ordered KSn0.5Ge0.5As0.5Sb0.25P0.25 (Cm, monoclinic) (superlattice, 1/1 stacking) was studied in r²SCAN, where its density ρ equals 3.849 g/cm³, its ⟨d_NN⟩ equals 2.868 Å, its unit-cell parameter a equals 26.27 Å, its length of lattice vector b equals 4.068 Å, its lattice parameter c equals 7.051 Å and its conventional unit-cell parameter β equals 105.5 degrees.
Within GGA-PBEsol, Pt2Rh2CuAl3 (Pmmm) (1 + 1 superlattice) is found to have a ΔH_f of -0.8 eV per atom.
ordered Ta0.5Nb0.5Co3 (P4/mmm, tetragonal) (superlattice, 1/1 stacking) was studied in HSE, where its DOS within ~0.4 eV of E_F equals 0.401 states/eV per atom.
VFe (Pm-3m) was studied in LDA, where its DOS within ~0.4 eV of E_F equals 1.457 states/eV per atom, its DOS spin polarization near E_F equals 38.55 % and its highest spin moment of any atom equals 0.776 μ_B. In experiments on it, the ordered moment is 0.9 μB (for Fe, ordered alloy, sublattice average, slight atomic disorder, neutron diffraction).
Within r2SCAN+D3(BJ), 3R-NbS2 (R3m, rhombohedral) is found to have a bulk modulus K of 53 GPa. In the lab, it shows a bulk modulus of 57 GPa (3-layer polytype, powder X-ray diffraction in a diamond anvil cell to 14 GPa).
Within r²SCAN, WPtRhCo intermetallic (Pma2, orthorhombic) (superlattice, 2/2 stacking) is found to have a ΔH_f of -0.1 eV per atom.
Within WC, FeB-type TiB (remark: doubtful: it includes the strain energy of another functional's geometry) is found to have a ΔH_f of -0.9 eV per atom. When it is measured, the formation enthalpy is -38.3 kcal/mol (298 K, high-temperature equilibrium).
MgZnPN3 (Cm, monoclinic) (superlattice, 1/1 stacking) was studied in r²SCAN, where its electron band mass equals 0.35 mₑ.
HfLi2Au2Hg intermetallic (Cm, monoclinic) was studied in TM, where its DOS within ~0.4 eV of E_F equals 0.395 states/eV per atom.
lithium lutetium palladium germanide (LiLuPdGe) (F-43m, cubic) was studied in SevenNet-0 (machine-learned potential), where its bulk modulus K equals 88 GPa.
Within rVV10, B82-Zr2Al (P6_3/mmc, hexagonal) is found to have a calculated E_g of 0.0 eV. When Zr2Al (phase not stated) is measured, the band gap is 0 eV (metallic, no gap).
bismuth tantalum oxide (BiTaO4) (P2/c, monoclinic) was studied in DD-r2SCANH, where its calculated E_g equals 4.2 eV. Experiment gives BiTaO4 (P-1) a band gap of 2.77 eV (powder, UV-visible diffuse reflectance).
Within PET-OMAD-S+D3(BJ) (machine-learned potential), In2H2SeS (P-1, triclinic) (superlattice, 2/2 stacking) (remark: doubtful: it relaxed to a cell whose proportions differ from the given one's by over 8%) is found to have an atomic volume of 21 Å^3/atom.
Within r2SCAN+rVV10, TiTaWCo intermetallic (F-43m, cubic) is found to have a DOS within ~0.4 eV of E_F of 0.559 states/eV per atom.
Within r²SCAN, La2TeSO2 (Aem2) (2 + 2 superlattice) is found to have a mean Te NN distance of 2.438 Å.
ordered Sc0.5Al0.25Ga0.25N (Pm, monoclinic) (superlattice, 1/1 stacking) was studied in HSE, where its median ħω of optical transitions equals 7.482 eV.